Computed values

formula; symmetry; case; theory; result; measured
Al2B2N3P; Cm; -; PET-OMat-S (machine-learned potential); lowest zone-centre optic mode frequency (negative when imaginary) -106.0 cm⁻¹; -
α-Si3N4; -; +0.5% (0001) biaxial strain; GFN1-xTB (tight binding); volume per atom 11.5 Å³/atom; unstrained Si3N4 (P31c): volume 10.49 Å³/atom (diffraction)
1T-SnSSe; -; -; r2SCAN+rVV10; lowest zone-centre optic mode frequency (negative when imaginary) 144.7 cm⁻¹; -
ordered MoSe1.75S0.25; -; two-dimensional structure, biaxial in-plane strain ε = -1%; PBE; reciprocal of the direction-averaged inverse hole effective mass 0.668 m_e; -